Calculated properties

Cu2GeS3 (P31m) / r2SCAN / E_form -0.30 eV atom⁻¹; vs expt.: Cu2GeS3 (Cc): formation enthalpy = -214 kJ/mol (by electromotive force measurements)
AgBS2 (R3c) / r2SCAN / ratio of bulk to shear moduli (K/G) 3.80 / speed of longitudinal sound waves 3.50 km/s / shear wave velocity 1.54 km/s / Debye-averaged speed of sound 1.74 km/s / θ_Debye 187 K / κ_min 0.48 W/m·K
vacancy-ordered double perovskite Cs2PtCl6 / r2SCAN+rVV10 / band gap pressure coefficient -109 meV/GPa / theoretical band-gap deformation potential dE_g/d ln V 1.76 eV / theoretical aV (lowest direct gap) 1.76 eV / bulk modulus 16.1 GPa
CaGeSe2 (Pmn2_1) / r2SCAN+rVV10 / E_form -1.23 eV atom⁻¹
TlFe3Te3 (P2_1/m) / r2SCAN / volume per atom 24.3 Å³ per atom; vs expt.: TlFe3Te3 (P63/m): volume = 22.84 Å³/atom (diffraction)
Ta6CrRu5 (Cmmm) / r2SCAN / spontaneous magnetization 0.063 T / spin polarization at EF 36 %
CaAu3Zn2 (Cmcm) / r2SCAN / 400–700 nm absorption cross section per volume of a sphere in water in the small-particle limit 22 μm²/μm³ / 700–1350 nm absorption cross section per volume of a sphere in water in the small-particle limit 4.1 μm²/μm³
cubic perovskite BaZrS3 / r2SCAN+rVV10 / K0 80 GPa